We ran r²SCAN+U on Sr2CoInO5 (Cmc21) and found that its 3d-projected electron count per Co site in the occupied bands is 6.9, its mean energy of the filled cobalt 3d states measured from the valence band edge is -4.25 eV, its 5s-projected electron count per In site in the occupied bands is 0.6, its mean energy of the filled indium 5s states measured from the valence band edge is -4.47 eV, its 5p-projected electron count per In site in the occupied bands is 0.7 and its mean energy of the filled indium 5p states measured from the valence band edge is -2.61 eV.

We ran r2SCAN on Pb4GaSb3O13 (R3m) and found that its E_f is -1.58 eV atom⁻¹.

We ran r2SCAN on SrCaGa2 (Cmcm) and found that its free-carrier plasma frequency is 2.74 eV, its RMS Fermi velocity is 2.97 ×10⁵ m/s, its resistivity–mean free path product (ρλ) is 21.2 ×10⁻¹⁶ Ω m², its min. plasma freq. is 1.71 eV, its ħω_p (max) is 3.33 eV and its ρ0λ along the best axis is 13.6 ×10⁻¹⁶ Ω m².

We ran r2SCAN on rhombohedral BiAlO3 and found that its valence-band hole effective mass within the ab plane is 2.6 m0 and its hole effective mass along c is 3.5 m0.

We ran r2SCAN on NbCoNi6 (C2/m) and found that its Nb 4d partial density of states at the Fermi level per eV per Nb atom is 0.57, its Co 3d partial density of states at the Fermi level per eV per Co atom is 0.88 and its Ni 3d partial density of states at the Fermi level per eV per Ni atom is 0.71.

We ran r²SCAN + SOC on C-type AlP3O9 and found that its valence-band spin splitting is 2 meV and its spin splitting of the conduction band is 0.00 meV.

When Ti6In2P (P-62m) is calculated with r2SCAN, the average Bader charge of Ti is 0.90 e, the average Bader charge of In is -1.51 e and the average Bader charge of P is -2.35 e.

When As4S4 (C2/c) is calculated with r²SCAN+rVV10, the cell volume per atom is 25.1 Å3/atom. When it is measured, the volume is 25.21 Å³/atom (diffraction).